{"compound": "AgCuZnSiS4", "space_group": "P2_1/c, monoclinic", "method": "DFT-HSE06", "cell volume per atom [Å3/atom]": 19.9}
{"compound": "Lu2IrAl3", "space_group": "P6_3/mmc, hexagonal", "system": "He_i defect", "method": "DFT-r2SCAN", "ΔM_tot of the cell on adding one He atom [μB]": 0.00}
{"compound": "AcZr2N3", "space_group": "P6_3mc, hexagonal", "method": "DFT-r2SCAN", "G-modulus [GPa]": 118, "Young's modulus E [GPa]": 295}
{"compound": "TaPd10Cu4", "space_group": "C2/m, monoclinic", "method": "DFT-r2SCAN", "incompressibility [GPa]": 184}
{"compound": "BaCaSn2", "space_group": "Pmn21", "system": "(120) surface", "method": "DFT-r2SCAN", "electron work function [eV]": 3.33}
{"compound": "MoO(PO4)", "space_group": "Cc, monoclinic", "method": "r2SCAN+U", "maximum on-site magnetic moment [μB]": 0.43, "magnetisation μ0M [T]": 0.00, "E(lowest non-FM order) − E(FM) [meV per magnetic atom]": -6}
{"compound": "Y3Ni8", "space_group": "Im-3m, cubic", "method": "DFT-r2SCAN", "cell volume per atom [Å3/atom]": 15.0}
{"compound": "NaSiAsTe", "space_group": "Pca2_1, orthorhombic", "method": "DFT-r2SCAN", "density [g/cm^3]": 3.82, "energy above the convex hull of competing phases [meV per atom]": 41, "cohesive energy [eV atom⁻¹]": 3.21}
{"compound": "K2CuVSe4", "space_group": "Fddd", "system": "(001) surface", "method": "r2SCAN+rVV10", "ionization potential [eV]": 4.48}
{"compound": "V5O6", "space_group": "C2/c, monoclinic", "method": "DFT-HSE06", "calculated bandgap energy [eV]": 1.23}
{"compound": "cadmium silicon diphosphide (CdSiP2)", "space_group": "I-42d, tetragonal", "method": "NEVPT2", "Co²⁺ ⁴T_1(F) absorption band energy [eV]": 0.93, "d–d excitation energy to the ⁴T_1(P) state of Co(II) [eV]": 2.40}
{"compound": "spinel CdCr2Se4", "space_group": "Fd-3m", "system": "(100) surface", "method": "DFT-r2SCAN", "surface energy σ [J m-2]": 0.69}
{"compound": "Mg13NbV6F40 (001)", "space_group": "Pmmm, orthorhombic", "method": "r2SCAN+U", "surface energy σ [J m-2]": 1.17}
{"compound": "Co7Zn2", "space_group": "C2/m, monoclinic", "method": "DFT-r2SCAN", "G-modulus [GPa]": 73, "Young's modulus E [GPa]": 194}
{"compound": "K5Mo4SbO16", "space_group": "C2/c, monoclinic", "method": "DFT-r2SCAN", "formation energy [eV atom⁻¹]": -2.17}
{"compound": "Ba2ThN2", "space_group": "R-3m, rhombohedral", "method": "r2SCAN+U", "cell volume per atom [Å3/atom]": 26.3}
{"compound": "B5C2N5", "space_group": "Cc, monoclinic", "method": "r2SCAN+rVV10", "density [g/cm^3]": 2.32, "energy above the convex hull of competing phases [meV per atom]": 31, "cohesive energy [eV atom⁻¹]": 7.05}
{"compound": "Mg6PtHf5I36", "space_group": "P321", "method": "HSEsol", "magnetization M [μ_B/atom]": 0.00}
{"compound": "ordered YSc0.5In0.5N2", "space_group": "P2/c, monoclinic", "method": "DFT-r2SCAN", "cell volume per atom [Å3/atom]": 13.3}
{"compound": "Tb4Zn13", "space_group": "Im-3m, cubic", "method": "DFT-r2SCAN", "formation energy [eV atom⁻¹]": -0.31}
{"compound": "Nd3Os4Ge13", "space_group": "Pm-3n, cubic", "method": "the Hubbard-I limit (on PBEsol, with multiplets scaled to measurement)", "f-ion valence in the Hubbard-I approximation": 3, "VB → f electron transfer energy in the Hubbard-I limit [eV]": 2.5}
{"compound": "Cs2RbBi2Ta3O12", "space_group": "P2_1/m, monoclinic", "method": "r2SCAN+rVV10", "cell volume per atom [Å3/atom]": 19.3}
{"compound": "Zn3BeO4 (100)", "space_group": "Pmn2_1, orthorhombic", "method": "DFT-r2SCAN", "surface energy σ [J m-2]": 1.20}
{"compound": "UHf3C4 (100)", "space_group": "Cmmm, orthorhombic", "method": "RPBE", "DFT-RPBE adsorption energy Ead of molecularly adsorbed N2 [eV]": -0.08}
{"compound": "TiNbCuZnGa4", "space_group": "P4/mmm, tetragonal", "method": "DFT-r2SCAN", "cell volume per atom [Å3/atom]": 14.8}
{"compound": "Sr3AlZrTaO9", "space_group": "P3m1, trigonal", "method": "DFT-HSE06", "calculated lowest direct bandgap [eV]": 5.05, "calculated band gap with SOC [eV]": 4.80}
{"compound": "Zr9SiTe15", "space_group": "P3m1, trigonal", "method": "DFT-r2SCAN", "calculated bandgap energy [eV]": 0.00}
{"compound": "Cu2MoO4", "space_group": "R-3, rhombohedral", "method": "r2SCAN+U", "magnetization M [μ_B/atom]": 0.00}
{"compound": "InTeI (100)", "space_group": "P2_1/c, monoclinic", "method": "r2SCAN+rVV10", "ionization potential [eV]": 6.35}
{"compound": "Ba2P7Br", "space_group": "P2_1/m, monoclinic", "method": "DFT-r2SCAN", "cell volume per atom [Å3/atom]": 26.3}
{"compound": "Ta3W8N16", "space_group": "P-3m1", "system": "no spin", "method": "DFT-r2SCAN", "formation energy [eV atom⁻¹]": -0.38}
{"compound": "CsRh3O6 (001)", "space_group": "C2/m, monoclinic", "method": "DFT-r2SCAN", "surface energy σ [J m-2]": 0.30}